{"compound": "AlInO3", "space_group": "R3c", "method": "PBE", "a-axis length [Å]": 5.199, "cell length c [Å]": 13.52, "mass density [g/cm³]": 5.977, "mean nearest-neighbour (NN) spacing [Å]": 1.951, "shortest bond length from O to its first coordination sphere [Å]": 1.906, "largest O–ligand distance in the first coordination shell [Å]": 2.301}
{"compound": "palladium nickel silicide (Pd3Ni3Si2)", "space_group": "Pmmm", "method": "PBEsol", "a-axis length [Å]": 3.598, "lattice parameter b [Å]": 3.680, "cell length c [Å]": 7.377, "mass density [g/cm³]": 9.377, "mean nearest-neighbour (NN) spacing [Å]": 2.534}
{"compound": "sodium cobalt zirconium fluoride (NaCoZr2F11)", "space_group": "C2/m", "system": "uniaxial strain ε = -2% along [010]", "method": "PBEsol", "a-axis length [Å]": 9.105, "lattice parameter b [Å]": 6.579, "cell length c [Å]": 7.793, "mass density [g/cm³]": 3.754, "mean nearest-neighbour (NN) spacing [Å]": 2.028, "shortest bond length from F to its first coordination sphere [Å]": 1.944, "expt.": "NaCoZr2F11 (C2/m): a = 9.037, b = 6.7, c = 7.725 Å (diffraction, on the paper's own axes)"}
{"compound": "Se2Sn3Te", "space_group": "P-3m1", "system": "+0.75% isotropic strain within the (0001) plane", "method": "PBEsol", "a-axis length [Å]": 4.311, "cell length c [Å]": 10.38, "mass density [g/cm³]": 6.380, "mean nearest-neighbour (NN) spacing [Å]": 3.009, "shortest bond length from Sn to its first coordination sphere [Å]": 2.986, "largest Sn–ligand distance in the first coordination shell [Å]": 3.123}
{"compound": "rhombohedral AlBiO3", "space_group": "R3c", "system": "+2% isotropic strain within the (0001) plane", "method": "PBEsol", "a-axis length [Å]": 5.467, "cell length c [Å]": 13.12, "mass density [g/cm³]": 8.332, "mean nearest-neighbour (NN) spacing [Å]": 1.994, "shortest bond length from O to its first coordination sphere [Å]": 1.905, "largest O–ligand distance in the first coordination shell [Å]": 1.985, "expt.": "unstrained AlBiO3 (R3c): a = 5.375, c = 13.391 Å (powder); unstrained AlBiO3 (perovskite, R3c): density 8.201 g/cm³ (from unit-cell volume)"}
{"compound": "FeSn2 (iron distannide)", "space_group": "Fmmm", "system": "uniaxial strain ε = +1% along [001]", "method": "PBEsol", "a-axis length [Å]": 5.240, "lattice parameter b [Å]": 9.082, "cell length c [Å]": 9.205, "mass density [g/cm³]": 8.894, "mean nearest-neighbour (NN) spacing [Å]": 2.709, "shortest bond length from Fe to its first coordination sphere [Å]": 2.620}
{"compound": "platinum nickel silicide (PtNi3Si4)", "space_group": "Cmc2_1", "method": "PBE", "a-axis length [Å]": 6.816, "lattice parameter b [Å]": 11.53, "cell length c [Å]": 5.317, "mass density [g/cm³]": 7.685, "mean nearest-neighbour (NN) spacing [Å]": 2.323, "shortest bond length from Ni to its first coordination sphere [Å]": 2.306}
{"compound": "cesium mercury sulfide (Cs2HgS2)", "space_group": "Pbam", "system": "+2.4% isotropic strain within the (010) plane", "method": "PBEsol", "a-axis length [Å]": 8.108, "lattice parameter b [Å]": 9.890, "cell length c [Å]": 4.632, "mass density [g/cm³]": 4.743, "mean nearest-neighbour (NN) spacing [Å]": 2.817, "shortest bond length from Cs to its first coordination sphere [Å]": 3.570}
{"compound": "V2O3", "space_group": "R-3m", "system": "+0.8% biaxial strain in the (0001) plane", "method": "PBEsol", "a-axis length [Å]": 6.072, "cell length c [Å]": 8.533, "mass density [g/cm³]": 2.740, "mean nearest-neighbour (NN) spacing [Å]": 1.773, "shortest bond length from V to its first coordination sphere [Å]": 1.773, "largest V–ligand distance in the first coordination shell [Å]": 1.773, "expt.": "unstrained V2O3 (R-3c): density 4.87 g/cm³ (293 K)"}
{"compound": "Zr2Ti3N5", "space_group": "R-3m", "system": "-3% biaxial strain in the (0001) plane", "method": "PBEsol", "a-axis length [Å]": 2.989, "cell length c [Å]": 38.58, "mass density [g/cm³]": 6.609, "mean nearest-neighbour (NN) spacing [Å]": 2.123, "shortest bond length from N to its first coordination sphere [Å]": 2.090, "largest N–ligand distance in the first coordination shell [Å]": 2.237}
{"compound": "barium lead hafnium oxide (BaPbHf2O6)", "space_group": "P4/mmm", "method": "LDA", "a-axis length [Å]": 4.084, "cell length c [Å]": 8.164, "mass density [g/cm³]": 9.724, "mean nearest-neighbour (NN) spacing [Å]": 2.206, "shortest bond length from Hf to its first coordination sphere [Å]": 2.021, "largest Hf–ligand distance in the first coordination shell [Å]": 2.060}
{"compound": "molybdenum tantalum arsenide (MoTaAs3)", "space_group": "C2/m", "system": "uniaxial strain ε = +1% along [100]", "method": "PBE", "a-axis length [Å]": 13.63, "lattice parameter b [Å]": 3.322, "cell length c [Å]": 9.819, "mass density [g/cm³]": 9.057, "mean nearest-neighbour (NN) spacing [Å]": 2.563, "shortest bond length from Mo to its first coordination sphere [Å]": 2.539}
{"compound": "Al3As2P", "space_group": "P3m1", "system": "+1.5% isotropic strain within the (0001) plane", "method": "PBEsol", "a-axis length [Å]": 4.026, "cell length c [Å]": 9.641, "mass density [g/cm³]": 3.212, "mean nearest-neighbour (NN) spacing [Å]": 2.426, "shortest bond length from P to its first coordination sphere [Å]": 2.373, "largest P–ligand distance in the first coordination shell [Å]": 2.431}
{"compound": "terbium iron silicide (TbFe4Si2)", "space_group": "Pmn2_1", "method": "PBE", "a-axis length [Å]": 3.750, "lattice parameter b [Å]": 7.182, "cell length c [Å]": 7.071}
{"compound": "potassium barium cobalt fluoride (K2BaCo2F8)", "space_group": "R-3m", "method": "PBE+U", "a-axis length [Å]": 6.162, "cell length c [Å]": 21.29}
{"compound": "tetragonal barium titanate", "space_group": "P4mm", "system": "uniaxial strain ε = -1% along [001]", "method": "PBEsol", "a-axis length [Å]": 3.977, "cell length c [Å]": 4.029, "mass density [g/cm³]": 6.077, "mean nearest-neighbour (NN) spacing [Å]": 2.094, "shortest bond length from Ba to its first coordination sphere [Å]": 2.786, "largest Ba–ligand distance in the first coordination shell [Å]": 2.876, "expt.": "unstrained BaTiO3 (P4mm): density 6.04 g/cm³; unstrained BaTiO3 (tetragonal perovskite, P4mm): a = 3.994 Å (300 K, powder XRD)"}